Simulation summary

Q: What does LDA give for L12 Pd3Sn in Pm-3m?
A: The volume is 15.3 Å^3/atom.
When it is measured, the volume is 15.61 Å³/atom (diffraction).

Task: estimate the HSE06 result for MnCoB<sub>2</sub> in Pmc2<sub>1</sub> (2 GPa) (remark: doubtful: the cell isn't fully relaxed).
Answer: volume 8.6 Å^3/atom

Q: What does r²SCAN give for Y<sub>2</sub>NOCl in P3m1?
A: The volume is 17.7 Å^3/atom.

Task: estimate the SCAN result for Ta<sub>2</sub>W<sub>3</sub>Mo<sub>2</sub> in R-3m.
Answer: volume 16.0 Å^3/atom

Task: estimate the r²SCAN result for KCu<sub>4</sub>S<sub>3</sub> in P4/mmm ((001) plane strained biaxially by +1%).
Answer: volume 17.4 Å^3/atom

Q: What does PBEsol give for calcium zinc oxysulfide in P6<sub>3</sub>mc?
A: The volume is 17.0 Å^3/atom.

Q: What does MACE-MPA-0 (machine-learned potential) give for phi-AgIn2 in I4/mcm?
A: The volume is 23.3 Å^3/atom.
In experiments on it, the volume is 22.17 Å³/atom (diffraction).

Task: estimate the r²SCAN result for Ti<sub>3</sub>Ni<sub>4</sub>Ge<sub>2</sub>Si<sub>2</sub> in Immm ((001) plane strained biaxially by +1%).
Answer: volume 13.4 Å^3/atom

Task: estimate the r2SCAN+D3(BJ) result for C6Br6 in P21/c (+0.75% biaxial strain in the (100) plane).
Answer: volume 21.2 Å^3/atom

Task: estimate the MS1 result for UPt4Au in F-43m.
Answer: volume 17.1 Å^3/atom

Task: estimate the r²SCAN result for Ti<sub>3</sub>C<sub>2</sub>Si MAX phase ((10-10) plane strained biaxially by +2%).
Answer: volume 12.4 Å^3/atom
In the lab, unstrained Ti3C2Si (P63/mmc) shows a volume of 11.89 Å³/atom (diffraction).

Task: estimate the PET-MAD-S 1.6 (machine-learned potential) result for Sr<sub>5</sub>Ag in P4/mmm ((100) plane strained biaxially by +1%).
Answer: volume 47.2 Å^3/atom